Computed values

hexagonal CaMg2 (No. 194), (10-10) face, film 10.8 angstroms in thickness; PBE (remark: doubtful: it includes the strain energy of another functional's geometry); specific surface energy 0.65 J m-2
rock-salt SrS (Fm-3m); GW (G₀W₀@PBE); computed bandgap 3.91 eV; vs experiment: band gap = 4.1 eV
orthorhombic Ga2AlAs3 (No. 44), Fe_{Ga} defect, sublattice concentration 1/10; PBE (remark: doubtful: it includes the strain energy of another functional's geometry); ΔE_sub 1.95 eV
trigonal PtSTe (No. 156), Bi_{Te} defect, sublattice concentration 1/9; SCAN; density of states N(E) averaged over approximately EF ± 0.4 eV 0.209 states/eV per atom
hexagonal K6ZnS4 (No. 186), As_{S} defect (7-fold site), 12.5% As substitution; PBE+D3; net spin magnetic moment per cell 1 μ_B; maximum spin magnetic moment on a single atom 0.306 μ_B
orthorhombic LaAu (No. 63); PBEsol; cell volume per atom 26.6 Å³ per atom
tetragonal yttrium nickel borocarbide (No. 139), (100) face, film 3.5 angstroms in thickness; PBEsol; density of states N(E) averaged over approximately EF ± 0.2 eV 0.513 states/eV per atom
WZrS2Te2 (P-6m2), Se substituting for Te, 1 in 8; r²SCAN+rVV10 (remark: doubtful: it includes the strain energy of another functional's geometry); ΔE_sub -0.65 eV
tetragonal niobium arsenide (No. 109), (110) face, film 8.5 angstroms in thickness; PBEsol; specific surface energy 2.13 J m-2
orthorhombic AlInGaPSb2 (No. 20); vdW-DF-cx; E_f -0.15 eV/atom
rhombohedral ordered Mg0.5Zn0.5Se (No. 166), (10-10) face, film 4.4 angstroms in thickness; PBEsol; computed bandgap 0.00 eV
rhombohedral dicalcium nitride (No. 166); PBE; E_f -0.76 eV/atom
hexagonal Rh2Al5 (No. 194), neutral V_{Al} defect (next to 4 Al and 3 Rh), supercell size: 28 atoms; SCAN; density of states N(E) averaged over approximately EF ± 0.4 eV 0.307 states/eV per atom
orthorhombic In3PAs2 (No. 44); PBE; B0 52 GPa
wurtzite ZnO (P63mc), neutral Zn vacancy, 36-atom cell, O-rich; revPBE (remark: doubtful: it includes the strain energy of another functional's geometry); formation energy 2.82 eV
rhombohedral CaMg4O5 (No. 166), neutral Ca_{Mg} defect (site 2 of 2), 40-atom supercell, referenced to the pure elements; SevenNet-0 (machine-learned potential); formation energy -0.02 eV
corundum-type gallium oxide; HSE06@PBE; computed lowest direct bandgap 4.615 eV; vs experiment: smallest direct gap = 5.32 eV (corundum)
trigonal ordered W0.5Mo0.5Si (No. 164), (10-10) face, film 5.4 angstroms in thickness; PBEsol; computed bandgap 0.00 eV
orthorhombic B2Al2P3Sb (No. 38); SCAN; computed bandgap 0.17 eV
wilkmanite (trinickel tetraselenide); r2SCAN; a-axis length 12.08 Å; b lattice parameter 3.625 Å; unit-cell parameter c 6.145 Å; D_calc 7.021 g/cm^3; average distance from each atom to its closest neighbor 2.412 Å; interaxial angle β in the conventional cell 120.1 deg; vs experiment: a = 12.15 Å (powder, diffraction, on the paper's own axes), density = 6.88 g/cm³ (wilkmanite)
trigonal K2As2SnS6 (No. 147), Cd_{As} defect, sublattice concentration 1/6; PW91 (remark: doubtful: it includes the strain energy of another functional's geometry); ΔE_sub 1.21 eV
rhombohedral SrCu4As2 (No. 166), (10-10) face, film 6.1 angstroms in thickness; LDA; computed bandgap 0.00 eV
cubic AgAu7 (No. 225); PBE; density of states N(E) averaged over approximately EF ± 0.4 eV 0.294 states/eV per atom
CdZnTe2 (P3m1), Mn substituting for Zn, 1 in 9; SevenNet-0+D3(BJ) (machine-learned potential); ΔE_sub 0.57 eV
MoCrSi2 (P21), (001) surface, 14.1 Å film; r²SCAN+rVV10; vacuum work function 4.06 eV
orthorhombic ordered Hf0.8Zr0.2N (No. 71), (010) face, film 9.1 angstroms in thickness; rev-vdW-DF2 (remark: doubtful); density of states N(E) averaged over approximately EF ± 0.2 eV 0.452 states/eV per atom
trigonal ordered InSe0.5S0.5 (No. 164), free-standing 2D crystal, 2-layer slab; PBE+D3(BJ); energy of cleavage 0.30 J m-2
GaAlPSb (R3m), (11-20) surface, 4.1 Å film; PBEsol; ionization energy 5.41 eV
orthorhombic Ba2BiSbO4Cl2 (No. 38), neutral Bi_{Ba} defect (site 2 of 2), supercell size: 30 atoms; mBJ; net spin magnetic moment per cell 1 μ_B; maximum spin magnetic moment on a single atom 0.484 μ_B
θ-tantalum nitride; MACE-MPA-0 (machine-learned potential); E_f -1.10 eV/atom; vs experiment: TaN (hexagonal): formation enthalpy = -251 kJ/mol (298 K)
tetragonal HfGeSi4N8 (No. 82); LDA; computed bandgap 2.31 eV
HgZnS2 (P63mc), Cl substituting for S (next to 1 Hg and 3 Zn), 1 in 16; r2SCAN; ΔE_sub 0.69 eV